First-principles data

lithium vanadium fluoride Li7V2F11 (space group C2/m, No. 12)
functional: r2SCAN+U
volume: 9.5 Å³/atom

bismuth manganese gallium oxide Bi2MnGaO6 (space group Pc, No. 7)
functional: r2SCAN+U+rVV10
volume: 12.9 Å³/atom

calcium zirconium oxide Ca2Zr3O8 (space group Pm, No. 6)
functional: r2SCAN
volume: 13.1 Å³/atom

intermetallic GdAl4 (space group I4/mmm, No. 139)
functional: r2SCAN
volume: 20.0 Å³/atom

CuN3 (space group I41/amd)
functional: r2SCAN
volume: 12.6 Å³/atom

D022 TaNi3
functional: r2SCAN
volume: 12.0 Å³/atom
observed: volume 12.26 Å³/atom (diffraction)

Tl3AuTeO5 (space group P-1)
functional: r2SCAN+rVV10
volume: 17.1 Å³/atom

lithium nickel chromium oxide Li4Ni2Cr3O9 (space group C2, No. 5)
functional: r2SCAN+U
volume: 8.6 Å³/atom

Li3Mg4Al3O10 (space group C2/m)
functional: r2SCAN
volume: 8.5 Å³/atom

potassium calcium iron arsenide KCaFe4As4 (space group P4/mmm, No. 123)
functional: r2SCAN+rVV10
volume: 19.6 Å³/atom

Na2CuV2F14 (space group P21/c)
functional: r2SCAN+U+rVV10
volume: 15.2 Å³/atom

intermetallic Zr5ZnGa2 (space group I4/mcm, No. 140)
functional: r2SCAN
volume: 20.0 Å³/atom

CaBe2(BO3)2 (space group R-3)
functional: r2SCAN+rVV10
volume: 10.5 Å³/atom

tungsten nitride W2N3 (space group P-4m2, No. 115)
functional: r2SCAN
volume: 9.7 Å³/atom

Ag2HgGeTe4 (space group I-4, No. 82)
functional: r2SCAN
volume: 32.3 Å³/atom

rubidium potassium iron fluoride Rb2KFeF6 (space group C2/m, No. 12)
functional: HSE06
volume: 17.9 Å³/atom
observed: Rb2KFeF6 (Fm-3m): volume 17.44 Å³/atom (293 K, diffraction)